Simulation summary

Crystal & Space group & System & experimental value & Method & Remark & Result \\
\hline
MnSiP₅ & P1̄ & - & - & r2SCAN meta-GGA & without LO-TO splitting & top zone-centre optical mode 537 1/cm \\
BaSO4 & Pnma & - & - & BSE on r2SCAN & - & S K-edge linear dichroism 0.71 Mb; BSE core-exciton binding energy of the first S K-edge peak 2.6 eV \\
Zr2TiN4 & Pnma & (301) surface & - & r2SCAN meta-GGA & may be polar & E_surf 1.65 J/m2 \\
SbNOF₆ & P1 & - & - & BSE on r2SCAN & - & O K-edge linear dichroism 15.45 Mb; BSE core-exciton binding energy of the first O K-edge peak 7.9 eV \\
ZnS & Pnma & - & ZnS (phase not stated): Young's modulus = 74.5 GPa (FLIR grade); ZnS (sphalerite, F-43m): shear modulus = 32.3 GPa (isotropic polycrystal average) & r2SCAN+D4 & - & shear modulus μ 23 GPa; Young's modulus (Y) 57 GPa \\
Ge₃SiO₄Se₄ & P4̄ & - & - & r2SCAN meta-GGA & - & mean atomic volume 20.6 Å³/atom \\
Ba2Pr3As4Br & R-3m & - & - & r2SCAN+rVV10 & - & mass per unit volume 5.70 g/cc; energy relative to competing phases 34 meV/atom \\
Re3CN & P63mc & - & - & r2SCAN meta-GGA & - & heat of formation 0.11 eV per atom \\
wilkmanite (trinickel tetraselenide) & C2/m & - & volume = 16.79 Å³/atom (diffraction) & r2SCAN+rVV10 & - & mean atomic volume 16.7 Å³/atom \\
IrRhO₄ & P4̄2₁m & - & - & r2SCAN meta-GGA & - & largest local moment 0.22 Bohr magnetons; saturation magnetization 0.00 T; absolute DOS spin polarization at EF 0.00 %; energetic preference for ferromagnetism over the lowest-lying alternative ordering -4 meV per magnetic atom \\
SmAl2C2 & Pnma & - & - & r2SCAN, from the optical spectrum & - & conduction-electron plasma energy 3.16 eV \\
MoTc3Rh2Si6 & P3 & - & - & r2SCAN meta-GGA & - & mean atomic volume 13.5 Å³/atom \\
HfPt₃S₈ & P3̄m1 & - & - & r2SCAN+rVV10 & - & mass per unit volume 7.05 g/cc; energy relative to competing phases 72 meV/atom; atomization energy per atom 4.85 eV per atom \\
Re₂FeNiBa₄O₁₂ & R3̄m & - & - & r2SCAN meta-GGA & - & shear modulus μ 69 GPa; Young's modulus (Y) 179 GPa \\
Zr₂Hf₃C₂ & P3m1 & - & - & r2SCAN meta-GGA & - & heat of formation -0.64 eV per atom \\
chromium heminitride & P2₁/c & - & - & r2SCAN meta-GGA & - & net magnetization 0.00 Bohr magnetons per atom \\